[PBEsol+DMFT] Ir2MoMg [P4/mmm]: calculated bandgap = 0.00 eV
[DD-RSH-CAM] AlB4N5 [I-4], at 2 GPa: calculated bandgap = 6.14 eV
[HSE06] LaYPd2 [P4/mmm], on the lattice of LaYAg2: calculated bandgap = 0.00 eV
[HSE06] AuAgCs6O2 [P-6m2]: calculated bandgap = 2.37 eV
[HSE06] Zn2SrF6 [P-31m], +2% uniaxial strain along [1-100]: calculated bandgap = 7.11 eV
[HSE06] Ac4SeS3Te2 [Cm]: calculated bandgap = 2.94 eV
[rMS-RPBEl] Ga2MgO4 [Cmcm]: calculated bandgap = 3.21 eV
[r2SCAN] Rh2Cr [C2/m]: calculated bandgap = 0.00 eV
[HSE06] Zn2Hg3SeTe4 [R3m]: calculated bandgap = 0.31 eV
[HSE06] Sn2AuPd2 [P3m1], at 3 GPa: calculated bandgap = 0.00 eV
[HISS] ScF3 [Pm-3m]: calculated bandgap = 10.08 eV
[r2SCAN+SOC] TaKAs2 [I-42d], +0.8% biaxial strain in the (001) plane: calculated bandgap = 0.82 eV
[AK13] Zn2Cd3Se4Te [Cm], at 2 GPa: calculated bandgap = 2.03 eV
[evGW0@r2SCAN] Au2BrI [P-421m], -0.5% uniaxial strain along [110]: calculated bandgap = 2.55 eV
[r2SCAN] AgCoSc2 [P4/mmm]: calculated bandgap = 0.00 eV
[HSE06] Ga2BeSiN4 [I-42m], on the lattice of BeAl2SiN4: calculated bandgap = 4.73 eV
[HSE06] GaIn2N3 [P3m1]: calculated bandgap = 0.96 eV
[r2SCAN] Au2SbAsS4 [P1], -3% biaxial strain in the (010) plane: calculated bandgap = 1.20 eV
[HSE06] AlBP2 [R3m], at 4.5 GPa: calculated bandgap = 1.12 eV
[vdW-DF3-opt2] AgSiSb [R3m]: calculated bandgap = 0.35 eV
[HSE06] Hf4N2AsTe [P-6m2], on the lattice of Hf4C2AsTe: calculated bandgap = 0.00 eV
[r2SCAN] Ca4Se3Te [I4/mmm]: calculated bandgap = 2.33 eV
[HSEsol] WHfN [P31m]: calculated bandgap = 0.00 eV
[PBE0] BaLaAgS3 [Cmcm]: calculated bandgap = 3.40 eV
[HISS] SrLi2GeS2Se2 [C2]: calculated bandgap = 3.06 eV
[HSE06] ZnAu4Ge2 [P4/mmm]: calculated bandgap = 0.00 eV
[r2SCAN] HgN6 [C2], on the lattice of ZnN6 (remark: doubtful: two programs disagree under PBEsol): calculated bandgap = 1.78 eV
[DD-RSH-CAM] LiSO3F [C2/m], -1.5% biaxial strain in the (001) plane: calculated bandgap = 12.07 eV
[r2SCAN] HfLiNO [Pmmn]: calculated bandgap = 2.33 eV
[HSE06] In2SbAs [I-42d]: calculated bandgap = 0.25 eV; vs experiment: InAs0.50Sb0.50 (alloy, zinc blende, F-43m): band gap 0.11 eV (film, 5 K, magneto-infrared transmission)
[MS-B86bl] Ga2LaSi2 [P-3m1]: calculated bandgap = 0.00 eV
[HSE12] In2Au2Lu [I4/mmm]: calculated bandgap = 0.00 eV